DFT results

| formula | space group | functional | volume per atom [Å³/atom] | experiment |
|---|---|---|---|---|
| PtCu₃ | Pm-3m, no. 221 | MEAM (force field) | 13 | - |
| ordered PdGe₀.₁₂₅Si₀.₈₇₅ | Pm, no. 6 | PET-MAD-S 1.6 (machine-learned potential) | 15 | - |
| ordered Mg₀.₅Zn₀.₅O | R-3m, no. 166 | SevenNet-l3i5 (machine-learned potential) | 10 | - |
| ordered V₂Mo₀.₅W₀.₅O₈ | C2, no. 5 | PET-OMat-S (machine-learned potential) | 13 | - |
| BeNaAs | P6₃/mmc, no. 194 | PBEsol | 19 | volume 18.85 Å³/atom (diffraction) |
| germanium diselenide | Fdd2, no. 43 | PBE | 34 | - |
| GaBAl10N12 | P1 | PET-MAD-S 1.6+D3(BJ) (machine-learned potential) | 10 | - |
| Ni2TlS2 | I4/mmm | MACE-MPA-0 (machine-learned potential) | 18 | volume 18.36 Å³/atom (diffraction) |
| TiGeO₄ | Cmmm, no. 65 | MACE-MPA-0 (machine-learned potential) | 10 | - |
| AlInMgO₄ | R3m, no. 160 | MACE-MPA-0+D3(BJ) (machine-learned potential) | 11 | - |
| AgK₂Cl₃ | I4/mmm, no. 139 | PET-OMat-S (machine-learned potential) | 29 | - |
| InBiSe₃ | C2/m, no. 12 | PBE+D3(BJ) | 27 | - |
| SnGe2Si5 | Amm2 | PET-OMat-S (machine-learned potential) | 23 | - |
| zinc blende gallium antimonide | - | PBE | 30 | - |
| half-Heusler FeTaSb | - | PET-OMat-S (machine-learned potential) | 18 | - |
| VSe2 | P-3m1 | PBE+D3(BJ) | 19 | - |
| beta-SbO2 | C2/c | PBEsol+D3(BJ) | 13 | volume 12.66 Å³/atom (diffraction) |
| cesium hexafluorosilicate | Fm-3m, no. 225 | PBEsol | 19 | volume 19.52 Å³/atom (diffraction) |
| theta-CuAl₂ | I4/mcm, no. 140 | EAM (force field) | 15 | volume 14.96 Å³/atom (diffraction) |
| ordered SnS₁.₇₅Se₀.₂₅ | Pm, no. 6 | PET-MAD-S 1.6+D3(BJ) (machine-learned potential) | 23 | - |
| lanthanum lutetium oxide | P2₁/m, no. 11 | PBEsol | 14 | - |
| SnBaS₂ | P2₁/c, no. 14 | SevenNet-0 (machine-learned potential) | 31 | volume 28.57 Å³/atom (diffraction) |
| Si3SnGe2 | Cm | PBEsol | 23 | - |
| NiPdIr₂SiGe₃ | Pm, no. 6 | PBEsol | 15 | - |